Computed values

Experiment gives SbI3 (R-3) a = 7.48, c = 20.9 Å (diffraction). According to r²SCAN+D3(BJ), rhombohedral SbI3 (R-3) has an a-axis length of 7.446 Å and a c-axis length of 20.81 Å.

According to r²SCAN, Ti8N5 (P-4m2) has an a-axis length of 4.187 Å and a c-axis length of 8.595 Å.